{"formula": "hexagonal Cs₂GeCS", "sg": "P6̄m2", "case": "Sb substituting for Ge, site fraction 1/7", "xc": "PBE+D3", "density of states within about 0.4 eV of the Fermi energy [states/eV per atom]": 0.439}
{"formula": "rhombohedral GaInO₃", "sg": "R3̄", "case": "(0001) face, t_film = 4.7 Å", "xc": "r2SCAN", "ionization potential (IP) [eV]": 5.35}
{"formula": "hexagonal Mo₃TlTe₃", "sg": "P6₃/m", "case": "(101̄0) face, t_film = 8.2 Å", "xc": "PBEsol", "WF [eV]": 3.69}
{"formula": "chalcopyrite CuGaSe₂", "sg": "I4̄2d", "case": "(110) face, t_film = 8.0 Å", "experiment": "CuGaSe2 (I-42d): electron affinity 4 eV", "xc": "LDA", "electron affinity [eV]": 4.41}
{"formula": "trigonal HfSeTe", "sg": "P3m1", "case": "atomically thin sheet, layer number N = 1", "xc": "optB88-vdW", "remark": "doubtful", "WF [eV]": 4.90}
{"formula": "monoclinic ZrSnS₄", "sg": "P2/m", "xc": "PBE+D3(BJ)", "V/N [A^3/atom]": 22.3}
{"formula": "tetragonal TiAg", "sg": "P4/nmm", "xc": "LDA", "density of states within about 0.4 eV of the Fermi energy [states/eV per atom]": 0.552}
{"formula": "tetragonal BaCu₂As₂", "sg": "I4/mmm", "case": "(101) face, t_film = 11.8 Å", "xc": "PBE+D3(BJ)", "density of states within about 0.2 eV of the Fermi energy [states/eV per atom]": 0.440}
{"formula": "trigonal MgCd₂Zn₃S₃Se₃", "sg": "P31m", "xc": "PBE", "heat of formation [eV per atom]": -0.76}
{"formula": "tetragonal ZnSn₃O₄", "sg": "I4mm", "xc": "PBE+D3(BJ)+U", "harmonic mean of the directional hole effective masses [m_0]": 1.090}
{"formula": "Ga2Se3", "case": "(010) film, about 12 Å thick", "xc": "PBEsol", "ionization potential (IP) [eV]": 5.40}
{"formula": "rock-salt RbBr", "sg": "Fm3̄m", "case": "(001) face, t_film = 10.2 Å", "experiment": "bulk RbBr (NaCl structure, Fm-3m): band gap 7.2 eV", "xc": "PBEsol", "calculated minimum direct band gap [eV]": 4.278}
{"formula": "CrTaO4", "sg": "Cmmm", "case": "(010) surface, 6.6 Å film", "xc": "PBE", "max. atomic spin moment m_s [Bohr magnetons]": 2.773}
{"formula": "roquesite (CuInS₂)", "case": "Zn substituting for In, site fraction 1/8", "xc": "PBE", "lattice parameter a [Å]": 5.535, "cell parameter along the c axis [Å]": 11.21, "mean dopant-site bond length (CN = 4) [Å]": 2.381, "change in cell volume per atom [%]": -1.786}
{"formula": "tetragonal CuGa₅Se₈", "sg": "P4̄2m", "case": "neutral Se-site vacancy (next to 3 Ga), 28-atom supercell, referenced to the pure elements", "xc": "vdW-DF2", "remark": "doubtful: it includes the strain energy of another functional's geometry", "defect formation energy [eV]": 1.38}
{"formula": "monoclinic KMnS₂", "sg": "C2/c", "case": "(001) face, t_film = 12.2 Å", "xc": "PET-OMat-S (machine-learned potential)", "surface formation energy [J/m²]": 0.52}
{"formula": "rhombohedral In₂SeS", "sg": "R3m", "case": "atomically thin sheet, thickness of 2 layers", "xc": "PBE+D3(BJ)", "effective mass of electrons [m_0]": 0.19}
{"formula": "rhombohedral SrCu₂Ga", "sg": "R3̄m", "xc": "r2SCAN", "density of states within about 0.4 eV of the Fermi energy [states/eV per atom]": 0.418}
{"formula": "diamond cubic Si", "sg": "Fd-3m", "experiment": "volume 20.02 Å³/atom (300 K, diffraction)", "xc": "revPBE", "V/N [A^3/atom]": 20.7}
{"formula": "cubic MnS₂", "sg": "Pa3̄", "xc": "PBEsol", "remark": "doubtful: the average over energy may be far from the value at the Fermi level itself, and can even change the other way", "density of states within about 0.4 eV of the Fermi energy [states/eV per atom]": 0.635}
{"formula": "orthorhombic GeSiO₄", "sg": "Cmmm", "xc": "PBEsol", "calculated E_gap [eV]": 3.06}
{"formula": "trigonal ScInYN₃", "sg": "P3̄m1", "case": "C substituting for N (next to 6 In), C doping level: 5.56%", "xc": "r²SCAN+rVV10", "cell spin magnetic moment [Bohr magnetons]": 1, "max. atomic spin moment m_s [Bohr magnetons]": 0.242}
{"formula": "TiSnSe4", "sg": "P21/m", "case": "sheet, 2 layers", "xc": "PBE+D3(BJ)", "⟨d_NN⟩ [Å]": 2.588, "separation of the outermost nuclei along the surface normal [Å]": 9.307, "mean interlayer spacing ⟨d⟩ [Å]": 5.994}
{"formula": "wurtzite BP", "sg": "P63mc", "case": "(11-20) surface, 4.7 Å film", "xc": "LDA", "surface formation energy [J/m²]": 2.12}